Simulation summary

elemental silicon (Ia-3, No. 206) by vdW-DF-C09 => bulk modulus B_0 85 GPa [lab value: bulk modulus 117 GPa (Si-III (bc8), pressure derivative fixed at 5, compression)]
lutetium yttrium nitride (Lu2YN3) (Immm, No. 71) by GGA-PBE => bulk modulus B_0 165 GPa
sodium germanide (NaGe2) (P-3m1, No. 164) by PET-OMat-S (machine-learned potential) => bulk modulus B_0 29 GPa
Ta-Cu compound TaCu (C2/m, No. 12) by PET-OMat-S (machine-learned potential) => bulk modulus B_0 180 GPa
Li-Mg-Zn compound LiMg2Zn (Fm-3m, No. 225), on the lattice of LiMg2Hg by vdW-DF-C09 => bulk modulus B_0 37 GPa
platinum by LAK => bulk modulus B_0 209 GPa [lab value: bulk modulus 278.3 GPa (300 K)]
MgZnTe2 (P-4m2) by PET-OMat-S (machine-learned potential) => bulk modulus B_0 38 GPa
Au2InSn2Sb (P-4m2) by MACE-MPA-0 (machine-learned potential) => bulk modulus B_0 65 GPa
CdHgZnTe3 (P3m1) by r²SCAN => bulk modulus B_0 43 GPa
niobium diarsenide (C2/m, No. 12), started as C2 by PET-MAD-S 1.6 (machine-learned potential) => bulk modulus B_0 111 GPa
K1 O6 Te2 (Fd-3m, No. 227) by MACE-MPA-0 (machine-learned potential) => bulk modulus B_0 97 GPa
Co-Fe compound CoFe (P-6m2, No. 187) by r²SCAN => bulk modulus B_0 307 GPa [lab value: CoFe (Pm-3m): bulk modulus 188 GPa (300 K)]